Calculations on CdI2-type vanadium ditelluride with PBE+D3(BJ) yield a density of states within about 0.2 eV of the Fermi level of 0.671 states/eV per atom, a mean Fermi velocity of 3.225 10⁵ m/s, a spin polarisation near the Fermi level of 4.03 % and a largest spin moment on one atom of 0.770 μB.

Calculations on Zr substituting for Sc in ScCu2N2Cl [P-6m2] (1 in 4) with r2SCAN+SOC (remark: doubtful: it includes the strain energy of another functional's geometry) yield a substitution energy of -0.6 eV.

Calculations on a (110)-oriented zinc-blende indium nitride surface (10.6 Å film) with PET-MAD-S 1.6+D3(BJ) (machine-learned potential) yield a surface energy of 1.7 J/m².

With DFT-PBE, we obtain for Ti2SiGe3 [C2] a volume of 16 Å³ per atom.

Calculations on the point defect Vac_Ta× (site 2 of 2) in Ta₃NbC₄ [I4/mmm] (32-atom cell) with DFT-PBEsol yield a density of states within about 0.4 eV of the Fermi level of 0.304 states/eV per atom.

Calculations on the (110) surface of fcc Ir [Fm-3m] (8.1 Å film) with MEAM (force field) yield a surface energy of 3.1 J/m².

Calculations on a (100)-oriented GeSi₃ surface [Pmn2₁] (7.8 Å film, hydrogen-capped) with SCAN yield an electron affinity of 3.0 eV.

With DFT-PBE, we obtain for the point defect Cl_S in ZnCd₃S₄ [P4̄3m] (1 in 16) a lattice constant a of 5.849 Å, a mean distance from the doped site to its 4 nearest neighbours of 2.776 Å and a change in volume per atom of 2.173 %.

Calculations on a sheet of ScSbSeTe2 [R3m] (3 layers) with r2SCAN+D3(BJ) yield a mean distance to the nearest neighbour of 2.850 Å, a height between the outermost atoms of 27.02 Å and a mean spacing of the layers of 10.03 Å.

Measurements on GaSe (P63/mmc) find a band gap of 2.0 eV. Calculations on beta-GaSe [P63/mmc] with PBE+D3(BJ) yield a calculated band gap of 0.8 eV.

Calculations on a (0001)-oriented rhombohedral indium oxide surface (9.8 Å film) with DFT (r2SCAN) yield a surface energy of 1.4 J/m².

Calculations on the (100) surface of LaPd2Ge2 [I4/mmm] (8.8 Å film) with DFT-PBE yield a work function of 4.0 eV.

With DFT-PBE, we obtain for the (100) surface of MgSiO3 [C2/m] (5.2 Å film) (remark: doubtful: it includes the strain energy of another functional's geometry) a surface energy of 0.8 J/m².

With optB86b-vdW, we obtain for a neutral Te vacancy (6-fold site) in GeSb2Se2Te2 [R3m] (28-atom cell, from the pure elements) (remark: doubtful: it includes the strain energy of another functional's geometry) a formation energy of 1.8 eV.

With DFT-PBE, we obtain for Ga₄P₃N [P4̄3m] an energy of mixing from GaN and GaP in the F-43m structure of 150.0 meV/atom.

Experimentally, PbO (P4/nmm) has a smallest direct gap of 2.84 eV (300 K, optical absorption). With HSE03, we obtain for orthorhombic lead(II) oxide a calculated smallest direct gap of 3.053 eV.